DFT results

When TiO2 (P42/mnm) is measured, the volume is 10.41 Å³/atom (diffraction).
Task: estimate the r²SCAN result for TiO2-B.
Answer: V/N 12 A^3/atom

Q: What does r²SCAN give for HfCoAs (Pnma, No. 62)?
A: The V/N is 15 A^3/atom.

Q: What does r²SCAN give for CsCuF4 (I4/mcm, No. 140)?
A: The V/N is 16 A^3/atom.

Experimentally, CaMoO4 (I41/a) has a volume of 12.99 Å³/atom (298 K, diffraction).
Q: What does HSE give for scheelite-type CaMoO4 (I41/a)?
A: The V/N is 13 A^3/atom.